DFT results

Calculations on α-Ti (#194) with RPBE yield a C33 of 180 GPa, a C44 of 45.5 GPa and a C66 of 47.4 GPa. When it is measured, the C33 is 181 GPa (hcp alpha, single crystal, ultrasonic), the C44 is 46.7 GPa (hcp) and the C66 is 35.2 GPa (hexagonal, single crystal, 298 K).

With BLYP, we obtain for hexagonal Fe2P a C33 of 264 GPa, a C44 of 77.0 GPa and a C66 of 78.8 GPa.

Calculations on Mn3Al2Si3O12 (Ia-3d) with revPBE yield a C33 of 254 GPa, a C44 of 75.1 GPa and a C66 of 75.1 GPa. In the lab, it shows a C44 of 95.2 GPa (spessartite, garnet, single crystal, 298 K, 95 mol% spessartite).

Calculations on CsCl-type CsBr (Pm-3m) with GGA-PBE yield a C33 of 26.8 GPa, a C44 of 4.6 GPa and a C66 of 4.6 GPa. When it is measured, the C44 is 7.5 GPa (CsCl structure, single crystal, 298 K, adiabatic, ultrasonic).

With MS2, we obtain for diamond-cubic Ge (#227) a C33 of 128 GPa, a C44 of 67.3 GPa and a C66 of 67.3 GPa. Measurements on it find a C44 of 66.7 GPa (diamond, 298 K).

Calculations on orthorhombic K2SO4 with r2SCAN+D3 yield a C33 of 67.0 GPa, a C44 of 16.4 GPa and a C66 of 22.5 GPa.

With revPBE+D3, we obtain for MnCsBr3 (#194) (remark: D3 may have made this false) a C33 of 37.8 GPa, a C44 of 4.2 GPa and a C66 of 8.2 GPa. Experimentally, it has a C33 of 39.3 GPa (single crystal, 298 K, ultrasonic phase comparison) and a C44 of 2.9 GPa (single crystal, 298 K, ultrasonic phase comparison).

With r²SCAN, we obtain for Tl (P63/mmc) a C33 of 52.3 GPa, a C44 of 7.6 GPa and a C66 of 3.3 GPa. Experiment gives it a C33 of 54.9 GPa (hexagonal, single crystal, 298 K), a C44 of 7.3 GPa (hcp, 300 K) and a C66 of 2.7 GPa (hcp, 300 K).